Simulation summary

* ScInN2 in Cmmm, 1 + 1 superlattice: r²SCAN electron effective mass m* 0.32 m_0
* tetragonal BaWO₄: GGA-PBEsol (remark: doubtful) electron effective mass m* 1.57 m_0
* wurtzite ZnS: HSE electron effective mass m* 0.20 m_0 [expt.: electron mass 0.28 m_e (experimental value quoted from Madelung's 1992 compilation)]
* Cu₄Ge₂TeSSe₄ in Cm, 1 + 1 superlattice: N12 (remark: doubtful: the gap is so narrow that the bands may be inverted) electron effective mass m* 0.16 m_0
* MgMnW₂O₈ in P2, 1 + 1 superlattice: r²SCAN+rVV10 (remark: not the ground state) electron effective mass m* 1.86 m_0
* Rh2PtTi2Al2 in R3m, 1 + 1 superlattice: r²SCAN-L electron effective mass m* 1.40 m_0
* CsAlAsH in P3m1: r²SCAN (remark: doubtful) electron effective mass m* 0.22 m_0
* CaMg₂S₃ in P-3m1: r²SCAN electron effective mass m* 0.49 m_0
* RbScSe₂ in R3m: HSE electron effective mass m* 0.69 m_0
* BaSr₂TeSeS in P1, 1 + 1 superlattice: HSE (remark: doubtful) electron effective mass m* 0.39 m_0
* CdCN2 in R-3m: r²SCAN electron effective mass m* 0.66 m_0
* Cu₂ScAlO₄ in R-3m, 1 + 1 superlattice: MS2 electron effective mass m* 0.62 m_0